As measured, CrB (Cmcm) has a volume of 8.50 Å³/atom (diffraction). We ran PBEsol on tetragonal chromium monoboride [#141] and found that its average volume per atom is 8.1 Å^3/atom. We ran r2SCAN on triclinic ordered Ta0.5Nb0.5W2 [#2] and found that its average volume per atom is 16.5 Å^3/atom. We ran rev-vdW-DF2 on orthorhombic ordered ZrNBr0.5I0.5 [#25] and found that its average volume per atom is 23.0 Å^3/atom. We ran SCAN on trigonal Bi1 Ca1 O6 Sb1 [#149] and found that its average volume per atom is 14.0 Å^3/atom. When Ir4AlIn2Sn3 [P2/m] is calculated with PET-OMat-S (machine-learned potential), the average volume per atom is 19.3 Å^3/atom. We ran PET-OMat-S (machine-learned potential) on cubic zirconium ruthenium antimonide (ZrRuSb) [#216] and found that its average volume per atom is 21.2 Å^3/atom. When VMo4Sn [Cmmm] is calculated with MACE-MPA-0 (machine-learned potential), the average volume per atom is 16.2 Å^3/atom. We ran r2SCAN on rhombohedral ordered Cs0.25K0.75AcCl4 [#166] and found that its average volume per atom is 32.2 Å^3/atom. We ran rev-vdW-DF2 on Cu2SiGeO6 [Pmm2] and found that its average volume per atom is 12.0 Å^3/atom. We ran PBEsol on monoclinic Sr4Pd3AuZn4 intermetallic [#6] and found that its average volume per atom is 21.8 Å^3/atom. When MgLaCuAsP [Cm] is calculated with PBEsol, the average volume per atom is 20.9 Å^3/atom. When monoclinic Mg4AuCu2Al intermetallic [#12] is calculated with PBEsol, the average volume per atom is 16.6 Å^3/atom. We ran r2SCAN+rVV10 on monoclinic nickel arsenide (Ni5As) [#12] and found that its average volume per atom is 10.9 Å^3/atom. We ran PET-OMat-S (machine-learned potential) on tetragonal IrCuAl intermetallic [#107] and found that its average volume per atom is 13.3 Å^3/atom. When Ta4GaTeSe3S4 [R3m] is calculated with r2SCAN, the average volume per atom is 22.1 Å^3/atom. We ran r2SCAN on CuIn2PSe2 [I-4m2] and found that its average volume per atom is 25.0 Å^3/atom. We ran GAM on tetragonal ordered Ba2Sr0.75Ca0.25NBi [#139] and found that its average volume per atom is 34.3 Å^3/atom. When orthorhombic Fe3Ni5 intermetallic [#65] is calculated with PET-OMat-S (machine-learned potential), the average volume per atom is 11.1 Å^3/atom. When monoclinic TaW2 intermetallic [#11] is calculated with HSE06, the average volume per atom is 16.4 Å^3/atom. When trigonal ordered PdSe0.25S1.75 [#156] is calculated with r2SCAN+D3(BJ), the average volume per atom is 17.7 Å^3/atom. When SrMgZn2F8 [Cmmm] is calculated with PBEsol, the average volume per atom is 13.1 Å^3/atom. We ran r2SCAN+rVV10+SOC on rhombohedral Ir3Al4 intermetallic [#166] and found that its average volume per atom is 14.7 Å^3/atom. We ran SevenNet-l3i5 (machine-learned potential) on monoclinic sodium cobalt nickel oxide (NaCoNi2O6) [#12] and found that its average volume per atom is 11.6 Å^3/atom. When CaCuBi [Pnma] is calculated with r2SCAN (remark: doubtful: it relaxed to a cell whose proportions differ from the given one's by over 8%), the average volume per atom is 24.8 Å^3/atom.